Crystal & Space group & System & lab value & Method & Remark & Result \\
\hline
MnRh & Pm-3m & - & - & GW (G0W0@PBEsol) & - & density of states within about 0.2 eV of the Fermi level 0.799 states/eV per atom; spin polarisation near the Fermi level 82.55 % \\
W$_{2}$RuNi & Pmm2, no. 25 & +2% strain along [001], no Poisson relaxation & - & revTPSS & doubtful: the average over energy may be far from the value at the Fermi level itself, and can even change the other way & density of states within about 0.2 eV of the Fermi level 0.953 states/eV per atom \\
GeSe$_{2}$ & R-3m, no. 166 & - & - & HSE06+D3(BJ) & doubtful: it relaxed to a cell whose proportions differ from the given one's by over 8% & density of states within about 0.2 eV of the Fermi level 0.148 states/eV per atom \\
D019 Fe3Sn & P63/mmc & -1% uniaxial strain along [1-100] & unstrained Fe3Sn (P63/mmc): ordered moment 2.27 μB (single crystal, for Fe, 2 K, SQUID saturation magnetisation per Fe) & PBEsol+SOC & - & density of states within about 0.2 eV of the Fermi level 0.650 states/eV per atom; largest spin moment on one atom 2.352 μB; largest orbital moment on one atom, in size 0.068 μB \\
Co$_{2}$AlSi$_{2}$ & P-3m1, no. 164 & - & - & DFT (PBEsol) & - & density of states within about 0.2 eV of the Fermi level 0.293 states/eV per atom \\
SrMgZn & P4/nmm, no. 129 & - & - & WC & - & density of states within about 0.2 eV of the Fermi level 0.692 states/eV per atom \\
Pd$_{4}$Al$_{3}$ & Immm, no. 71 & - & - & r2SCAN+SOC & - & density of states within about 0.2 eV of the Fermi level 0.340 states/eV per atom \\
ordered Hf$_{0.5}$Zr$_{0.5}$Au & P4mm, no. 99 & - & - & optB88-vdW & - & density of states within about 0.2 eV of the Fermi level 0.517 states/eV per atom; mean Fermi velocity 4.727 10⁵ m/s \\
ScCu$_{4}$Au & F-43m, no. 216 & at the lattice parameters of ScNi$_{4}$Au & - & TASK & - & density of states within about 0.2 eV of the Fermi level 0.506 states/eV per atom \\
Na$_{2}$MnSnSTe$_{3}$ & Cm, no. 8 & - & - & hybrid DFT (HSE06) & - & density of states within about 0.2 eV of the Fermi level 0.134 states/eV per atom; spin polarisation near the Fermi level 4.16 %; largest spin moment on one atom 4.321 μB \\
NbMo$_{2}$Cu & P4/mmm, no. 123 & - & - & DFT (PBEsol) & - & density of states within about 0.2 eV of the Fermi level 0.716 states/eV per atom; mean Fermi velocity 5.437 10⁵ m/s; shear modulus (Hill average) 39.84 GPa; Young's modulus (Hill average) 112.8 GPa; elastic constant C11 253.7 GPa; elastic constant C12 252.2 GPa \\
NbPdSi & P-62m, no. 189 & - & - & DFT (r2SCAN) & - & density of states within about 0.2 eV of the Fermi level 0.815 states/eV per atom \\
C15 TiCo$_{2}$ & - & - & - & TPSS & - & density of states within about 0.2 eV of the Fermi level 1.389 states/eV per atom \\
Ti$_{2}$PdAg & Fm-3m, no. 225 & at the lattice parameters of Sc$_{2}$PdAg & - & DFT (PBEsol) & - & density of states within about 0.2 eV of the Fermi level 1.559 states/eV per atom; mean Fermi velocity 2.097 10⁵ m/s; spin polarisation near the Fermi level 31.63 %; largest spin moment on one atom 0.623 μB \\
CaZnAl & C2/m & - & - & r2SCAN+SOC & - & density of states within about 0.2 eV of the Fermi level 0.429 states/eV per atom \\
SrAgZnGe2 & I-4m2 & - & - & DFT (PBEsol) & - & density of states within about 0.2 eV of the Fermi level 0.227 states/eV per atom; shear modulus (Hill average) 38.74 GPa; Young's modulus (Hill average) 97.67 GPa; elastic constant C11 125.3 GPa; elastic constant C12 28.84 GPa; elastic constant C13 45.33 GPa \\
IrGe & P2$_{1}$3, no. 198 & - & - & DFT (PBEsol) & - & density of states within about 0.2 eV of the Fermi level 0.174 states/eV per atom; shear modulus (Hill average) 58.69 GPa; Young's modulus (Hill average) 162.2 GPa; elastic constant C11 316.3 GPa; elastic constant C12 184.8 GPa; elastic constant C44 54.41 GPa \\
WTa2Mo3 & Cmm2 & - & - & r2SCAN+SOC & - & density of states within about 0.2 eV of the Fermi level 0.528 states/eV per atom \\
CaGe$_{2}$Al$_{2}$ & P4/nmm, no. 129 & - & - & DFT (PBEsol) & - & density of states within about 0.2 eV of the Fermi level 0.339 states/eV per atom \\
TaPt$_{2}$SSe$_{5}$ & P3m1, no. 156 & +1.6% biaxial strain in (0001), no Poisson relaxation & - & rVV10 & - & density of states within about 0.2 eV of the Fermi level 0.315 states/eV per atom; energy relative to the unstrained cell 6.337 meV/atom; mean in-plane stress, positive in tension 2.710 GPa \\
In$_{3}$P$_{2}$As & P-3m1, no. 164 & under uniaxial strain of +1% in the [0001] direction & - & DFT-LDA & - & density of states within about 0.2 eV of the Fermi level 0.502 states/eV per atom \\
CaLa$_{2}$GeN & P4/mmm, no. 123 & - & - & revTPSS & - & density of states within about 0.2 eV of the Fermi level 0.452 states/eV per atom \\
NbRu$_{2}$Al & Fm-3m, no. 225 & ε$_{biax}$ = +0.5% in the (001) plane & - & r2SCAN+D3(BJ) & - & density of states within about 0.2 eV of the Fermi level 0.047 states/eV per atom; energy relative to the unstrained cell 1.113 meV/atom; mean in-plane stress, positive in tension 2.472 GPa \\
Hf$_{2}$ZrTaSi$_{2}$ & Fmm2, no. 42 & - & - & DFT (PBEsol) & - & density of states within about 0.2 eV of the Fermi level 0.412 states/eV per atom; shear modulus (Hill average) 113.1 GPa; Young's modulus (Hill average) 275.4 GPa; Drude plasma energy (mean over directions) 3.358 eV; resistivity times mean free path, ρλ (mean over directions) 20.04 10⁻¹⁶ Ω m²; Poisson's ratio (Hill average) 0.218 \\
WIr3 & Pm-3m & - & - & revTPSS & - & density of states within about 0.2 eV of the Fermi level 0.699 states/eV per atom; mean Fermi velocity 4.592 10⁵ m/s \\
Zr$_{2}$RuPd & Fm-3m, no. 225 & - & - & optB88-vdW & - & density of states within about 0.2 eV of the Fermi level 0.853 states/eV per atom; mean Fermi velocity 4.330 10⁵ m/s; shear modulus (Hill average) 32.12 GPa; Young's modulus (Hill average) 90.46 GPa; elastic constant C11 188.7 GPa; elastic constant C12 151.9 GPa \\
ScCo$_{3}$B$_{2}$ & P6/mmm, no. 191 & - & - & DFT-LDA & - & density of states within about 0.2 eV of the Fermi level 0.518 states/eV per atom \\
In$_{3}$AlN$_{3}$Sb & Pmm2, no. 25 & - & - & optB88-vdW & - & density of states within about 0.2 eV of the Fermi level 0.141 states/eV per atom \\
WTi$_{2}$S$_{2}$Se$_{4}$ & Cm, no. 8 & - & - & r2SCAN+D3(BJ) & - & density of states within about 0.2 eV of the Fermi level 0.359 states/eV per atom \\
MoPt & Pmma & +0.5% uniaxial strain along [001] & - & hybrid DFT (HSE06) & - & density of states within about 0.2 eV of the Fermi level 0.396 states/eV per atom; mean Fermi velocity 5.865 10⁵ m/s; energy relative to the unstrained cell 0.512 meV/atom; uniaxial stress, positive in tension 2.231 GPa \\
Pt$_{7}$Sn & Fm-3m, no. 225 & - & - & WC & - & density of states within about 0.2 eV of the Fermi level 1.118 states/eV per atom \\
LaYPd$_{2}$ & P4/mmm, no. 123 & at the lattice parameters of LaYAg$_{2}$ & - & DFT (r2SCAN) & - & density of states within about 0.2 eV of the Fermi level 0.765 states/eV per atom; mean Fermi velocity 4.879 10⁵ m/s; Drude plasma energy (mean over directions) 5.094 eV; Drude plasma energy (in the basal plane) 5.161 eV; Drude plasma energy (along c) 4.958 eV; resistivity times mean free path, ρλ (mean over directions) 11.07 10⁻¹⁶ Ω m² \\